Task: estimate the r²SCAN result for CrWN2 (R3m, no. 160) (spins up-up-down).
Answer: net spin moment 0.2 μ_B/atom

Q: What does r²SCAN give for FePd2Cu (I4/mmm) (spins up-up-down-down)?
A: The net spin moment is 0.0 μ_B/atom.

Q: What does optB86b-vdW give for NbReS3Se (P3m1)?
A: The net spin moment is 0.1 μ_B/atom.

Task: estimate the HSE result for Ru6Cu2IrCo6 (Cm, no. 8) (+1.6% uniaxial strain along [001], other dimensions held) (remark: not the ground state).
Answer: net spin moment 1.4 μ_B/atom

Task: estimate the rVV10 result for SiMnSe4 (C2/m, no. 12) (-1% biaxial strain in the (100) plane).
Answer: net spin moment 0.5 μ_B/atom

Q: What does GGA-PBEsol give for ZnCuAl4O8 (F-43m) (at 4 GPa)?
A: The net spin moment is 0.1 μ_B/atom.

Task: estimate the r²SCAN result for Fe3Ge (Pm-3m) (+2% uniaxial strain along [001]).
Answer: net spin moment 2.0 μ_B/atom
In experiments on unstrained Fe3Ge (Pm-3m), the net moment is 1.65 μB/atom (by magnetisation measurements).

Task: estimate the vdW-DF2 result for Ir3Co (C2/m, no. 12) (spins 120° spiral).
Answer: net spin moment 0.0 μ_B/atom